DFT results

Task: estimate the r2SCAN+rVV10 result for NiHfS2 (P6_3mc).
Answer: volume 16.6 Å³ per atom

Q: What does r2SCAN give for PbLu2S4 (Pnma)?
A: The volume is 23.5 Å³ per atom.

Task: estimate the r2SCAN+rVV10 result for HgIn3Sb3Te (R3m).
Answer: volume 34.8 Å³ per atom

Q: What does rev-vdW-DF2 give for CsSb4O6I (P6/mmm)?
A: The volume is 23.8 Å³ per atom.

Q: What does HSE06 give for wurtzite GeSi?
A: The volume is 21.4 Å³ per atom.

Task: estimate the r2SCAN+rVV10 result for Li2CdS2 (P-3m1).
Answer: volume 17.1 Å³ per atom

Task: estimate the r2SCAN result for Ba3HfSb2O9 (P3m1).
Answer: volume 15.1 Å³ per atom

Q: What does r2SCAN give for CaZnNF (R-3m)?
A: The volume is 12.7 Å³ per atom.

Task: estimate the r2SCAN result for ScVC2 (R-3m).
Answer: volume 10.4 Å³ per atom

Task: estimate the r2SCAN result for CsB2C4 (P-62m).
Answer: volume 15.6 Å³ per atom

Task: estimate the r2SCAN+rVV10 result for LiBiSe2 (R-3m).
Answer: volume 23.9 Å³ per atom

Q: What does r2SCAN+D4 give for ScI3 (P6_3/mmc)?
A: The volume is 46.2 Å³ per atom.

Q: What does HSE06 give for YIO4 (P2/c)?
A: The volume is 13.2 Å³ per atom.

Task: estimate the r2SCAN+rVV10 result for FeGaTe2 (C2/m).
Answer: volume 27.9 Å³ per atom

Task: estimate the r2SCAN result for Sm2TlGe2 (P4/mbm).
Answer: volume 24.6 Å³ per atom

Task: estimate the r2SCAN+rVV10 result for Sr2H2IBr (P4/nmm).
Answer: volume 23.7 Å³ per atom

Q: What does r2SCAN give for La2Cd (I4/mmm)?
A: The volume is 33.1 Å³ per atom.

Q: What does r2SCAN give for Hf3B2C2 (R-3m)?
A: The volume is 11.4 Å³ per atom.

Q: What does r2SCAN give for LaAlSi2 (P-3m1)?
A: The volume is 21.7 Å³ per atom.
In the lab, LaAlSi2 (P-3m1) shows a volume of 21.80 Å³/atom (diffraction).

Q: What does r2SCAN give for Al3Ge (P63/mmc)?
A: The volume is 16.5 Å³ per atom.

Task: estimate the r2SCAN+rVV10 result for Sn(NH3)2Br2 (Fmm2).
Answer: volume 14.6 Å³ per atom

Q: What does optB86b-vdW give for Bi2InAlSe6 (Cm)?
A: The volume is 28.6 Å³ per atom.

Q: What does r2SCAN give for Na3BO3 (Cmcm)?
A: The volume is 11.9 Å³ per atom.
In experiments on Na3BO3 (P21/c), the volume is 12.18 Å³/atom (diffraction).

Q: What does r2SCAN give for K2NiF4-type Ca2GeO4 (I4/mmm)?
A: The volume is 11.6 Å³ per atom.
Experiment gives Ca2GeO4 (Pnma) a volume of 14.46 Å³/atom (295 K, diffraction).

Q: What does r2SCAN give for SiAsH (P3m1)?
A: The volume is 20.6 Å³ per atom.

Q: What does r2SCAN+rVV10 give for Cu2MgSnSe4 (I-42m)?
A: The volume is 23.7 Å³ per atom.

Task: estimate the r2SCAN+rVV10 result for Sr3Bi2Te2S4 (R-3m).
Answer: volume 29.5 Å³ per atom

Q: What does r2SCAN+D4 give for Ga2AlSe3Br2 (P-3m1)?
A: The volume is 27.0 Å³ per atom.

Task: estimate the r2SCAN result for BaMg4Ge2 (P42/mnm).
Answer: volume 24.2 Å³ per atom

Q: What does vdW-DF-cx give for Ge5Te4I2 (P-3m1)?
A: The volume is 28.5 Å³ per atom.

Q: What does optB86b-vdW give for LaPdP (P6_3/mmc)?
A: The volume is 20.8 Å³ per atom.

Q: What does r2SCAN give for Hg4HfCl6 (C2/m)?
A: The volume is 32.4 Å³ per atom.